Simulation summary

Formula & Space group & Case & Functional & Remark & Result & measured \\
\hline
orthorhombic CdFe9Zn2 & Cmmm & - & DFT (PBEsol) & doubtful & density 8.980 g/cm³; mean distance to the nearest neighbour 2.422 Å; lattice constant a 3.552 Å; lattice constant b 10.66 Å; lattice constant c 7.286 Å; mean distance from Zn to its 12 nearest neighbours 2.611 Å & - \\
In2TeSe & P4mm & - & OFR2 & - & volume 27 Å³/atom & - \\
tetragonal Ag2Cu3Ta & P4mm & under 4 GPa pressure & TM & - & volume 14 Å³/atom & - \\
orthorhombic ordered Ba0.5Ca0.5 & Pmmn & - & rev-vdW-DF2 & - & density of states within about 0.2 eV of the Fermi level 1.325 states/eV per atom; mean Fermi velocity 2.286 10⁵ m/s & - \\
trigonal N3Y2Zr & P-3m1 & under 4 GPa pressure & r2SCAN meta-GGA & without LO-TO splitting & highest zone-center phonon frequency 520 cm-1 & - \\
monoclinic CuNb2Pt & C2/m & - & r2SCAN+rVV10 & - & volume 15 Å³/atom & - \\
orthorhombic Cd3PbSe3Te & Pmm2 & biaxial ε∥ = +3%, (010) plane & r2SCAN+rVV10 & - & volume 33 Å³/atom & - \\
MgIrAgAl & F-43m & - & HSE06 hybrid DFT & - & density of states within about 0.2 eV of the Fermi level 0.296 states/eV per atom; mean Fermi velocity 10.08 10⁵ m/s; shear modulus (Hill average) 46.28 GPa; Young's modulus (Hill average) 125.0 GPa; elastic constant C11 168.9 GPa; elastic constant C12 125.2 GPa & - \\
hexagonal Rh & P6_3/mmc & - & GFN1-xTB (tight binding) & - & volume 14 Å³/atom & Rh (Fm-3m): volume 13.75 Å³/atom (diffraction) \\
orthorhombic As5Ga6InSb2 & Imm2 & biaxial ε∥ = -2%, (001) plane & r2SCAN meta-GGA & - & volume 25 Å³/atom & - \\
hexagonal C2GeW4Zn & P-6m2 & - & HSEsol & - & density of states within about 0.2 eV of the Fermi level 0.328 states/eV per atom & - \\
rhombohedral Cu2I6Te & R-3 & - & BEEF-vdW & - & volume 41 Å³/atom & - \\
Ca4Pd4ZnAg & C2/m & - & r2SCAN+D3(BJ) & - & volume 21 Å³/atom & - \\
orthorhombic LaZr3 & Pmm2 & - & HSE06 hybrid DFT & - & theoretical band gap 0.0 eV & - \\
hexagonal AlKO2 & P6_3/mmc & - & AK13 & - & theoretical band gap 6.5 eV & - \\
cubic GeOs & P2_13 & same cell size and shape as OsSi & SOGGA11-X & - & theoretical smallest direct gap 2.637 eV & - \\